crystal, space group, case, theory, remark, result, measured
LuZr4In, Cmmm, -, DFT (r2SCAN), -, computed energy gap 0.00 eV, -
Y4CoIrPd, "P2/m, #10", -, DFT (r2SCAN), -, formation energy from the elements -0.56 eV/atom, -
TiWNiAl5, "P2, #3", -, DFT (r2SCAN), -, avg. NN distance at the W site (12 neighbors) 2.743 Å, -
InGa2TeSe2, "P3m1, #156", -, SCAN, doubtful: it includes the strain energy of another functional's geometry, formation energy from the elements -0.52 eV/atom, -
Zr2TiAg3, P4/mmm, -, SevenNet-l3i5 (machine-learned potential), -, formation energy from the elements -0.02 eV/atom, -
Ne, "Fm-3m, #225", -, HSE06+D3, doubtful: two programs disagree under rVV10, theoretical density 1.858 g/cm³; mean nearest-neighbour distance 2.944 Å; unit-cell parameter a 4.163 Å; avg. NN distance at the Ne site (12 neighbors) 2.944 Å, "Ne (solid, Fm-3m): density 1.51 g/cm³ (solid)"
Mg2C3, "Pnnm, #58", ε_biax = +1% in the (001) plane, hybrid DFT (HSE06), -, unit-cell parameter a 5.318 Å; b 6.459 Å; c 3.688 Å; theoretical density 2.219 g/cm³; mean nearest-neighbour distance 1.675 Å; minimum distance from Mg to its nearest neighbors 2.205 Å, "Mg2C3 (Pnnm): a = 5.279 Å (powder X-ray diffraction, on the paper's own axes); unstrained Mg2C3 (Pnnm): density 2.204 g/cm³ (X-ray)"
Ir7Al, I4/mmm, -, SevenNet-l3i5 (machine-learned potential), -, elastic stiffness c44 142.8 GPa; νH 0.355; longitudinal wave velocity of the polycrystalline aggregate 4.972 km/s; polycrystalline transverse sound velocity 2.356 km/s; Debye temperature from elastic wave velocities 324.3 K, -